Calculated properties

r2SCAN+U run on MgMn2Mo3O12 (P2/c) finished: formation energy = -2.18 eV per atom
LDA run on Hf2ZrN2 (R-3m) finished: formation energy = -1.75 eV per atom
r2SCANh run on Ca16TiGe15O48 (P-1) finished: formation energy = -2.55 eV per atom
PBEsol run on β-yttrium trialuminide finished: formation energy = -0.45 eV per atom; vs measured: YAl3 (P63/mmc): formation enthalpy = -186 kJ/mol (give or take 0.019, at 298 K, by high-temperature Calvet calorimetry)
r2SCAN run on Fe8MnCu16Si7Se32 (C2) finished: formation energy = -0.38 eV per atom
HSEsol run on In15BiAg16Se16S16 (C2) finished: formation energy = -0.51 eV per atom
r2SCAN+U run on KFeF4 (Cmcm) finished: formation energy = -2.84 eV per atom
r2SCAN run on ZrHf5C6 (C2/m) finished: formation energy = -1.07 eV per atom
r2SCAN+rVV10 run on FeTaNb2Se10 (Pm) finished: formation energy = -0.72 eV per atom
r2SCAN+U run on MnCaNaO4 (Cmcm) finished: formation energy = -2.19 eV per atom
r2SCAN run on Rh2NiCeB (P4mm) finished: formation energy = -0.66 eV per atom
r2SCAN run on BiMgK (P4/nmm) finished: formation energy = -0.63 eV per atom
r2SCAN run on Pd5Mg4Na (P4/mmm) finished: formation energy = -0.60 eV per atom
r2SCAN run on IrSc3 (Pnma) finished: formation energy = -0.66 eV per atom
r2SCAN+rVV10 run on U2C2Se (P-3m1) finished: formation energy = -0.64 eV per atom
r2SCAN run on La4Sc4CO10 (C2/m) finished: formation energy = -3.32 eV per atom
r2SCAN run on Ga4NiY (Cmcm) finished: formation energy = -0.56 eV per atom
rev-vdW-DF2 run on BiSe2 (C2/m) finished: formation energy = -0.29 eV per atom
HSEsol run on YInS3 (P21/m) finished: formation energy = -1.48 eV per atom
r2SCAN run on MoBi6O12 (R-3) finished: formation energy = -1.48 eV per atom
r2SCANh run on BiBaAs2 (C2/m) finished: formation energy = -0.72 eV per atom
r2SCAN run on GaPb11Cs12Br24Cl12 (P1) finished: formation energy = -1.56 eV per atom
r2SCAN run on LaPdTl (P-62m) finished: formation energy = -0.75 eV per atom
r2SCAN run on antiperovskite PbYb3O finished: formation energy = -1.71 eV per atom
r2SCAN run on Pt3Zr7 (P63mc) finished: formation energy = -0.74 eV per atom
r2SCAN run on SrMg2Pd (Cmcm) finished: formation energy = -0.45 eV per atom
HSE06+D3 run on wurtzite AlAs (P63mc) finished: formation energy = -0.54 eV per atom; vs measured: AlAs (F-43m): formation enthalpy = -116.3 kJ/mol, or -0.6027 eV/atom (298.15 K)
r2SCAN run on La5Te3 (Pnma) finished: formation energy = -1.31 eV per atom
r2SCAN+rVV10 run on AgS2 (Pa-3) finished: formation energy = -0.10 eV per atom
r2SCAN run on MoBe15S16 (I-42m) finished: formation energy = -1.08 eV per atom
HSEsol run on GaZn8RhSi6Sb16 (I-4), no spin finished: formation energy = -0.02 eV per atom
r2SCAN run on Sn3Pd5Ba (Cmcm), no spin finished: formation energy = -0.64 eV per atom